Calculated properties

## orthorhombic ordered Sn<sub>0.5</sub>Ge<sub>0.5</sub>O<sub>2</sub> [#65], neutral vacancy on the tin sublattice, 24-atom cell
PBEsol results
largest local magnetic moment (spin contribution): 0.465 Bohr magnetons

## chalcopyrite ZGP [#122], neutral vacancy on the zinc sublattice, 40-atom cell
PBEsol results
largest local magnetic moment (spin contribution): 0.000 Bohr magnetons

## rhombohedral chromium trichloride
RPBE results
largest local magnetic moment (spin contribution): 2.730 Bohr magnetons
expt.: ordered moment 2.86 μB (for Cr, at 5.5 K, by neutron diffraction, on a single crystal)

## tetragonal MnSr<sub>2</sub>O<sub>4</sub> [#139]
PBEsol results
largest local magnetic moment (spin contribution): 2.254 Bohr magnetons
expt.: ordered moment 2.42 μB (K2NiF4 type, for Mn, along c, neutron diffraction)